{"compound": "α-silver gallium oxide", "experimental value": "AgGaO2 (Pna21): volume = 13.59 Å³/atom (293 K, diffraction)", "method": "DFT (PBEsol)", "volume [Å³ per atom]": 12}
{"compound": "Cd4HgSeTe4", "space_group": "I-4, #82", "method": "hybrid DFT (HSE06)", "formation energy [eV per atom]": -0.6}
{"compound": "Rb5AuI4", "space_group": "I4/mmm", "system": "on the lattice of Cs5AuI4", "method": "r²SCAN+D3(BJ)", "lowest optical phonon at the zone centre (negative if imaginary) [cm⁻¹]": 15.25, "mean electronic relative permittivity": 2.612, "long-wavelength refractive index (mean over directions)": 1.616, "birefringence (extraordinary less ordinary index)": -0.004}
{"compound": "AgCu8", "space_group": "I4/mmm", "system": "+2.4% biaxial strain in the (001) plane", "method": "DFT (PBEsol)", "volume [Å³ per atom]": 12}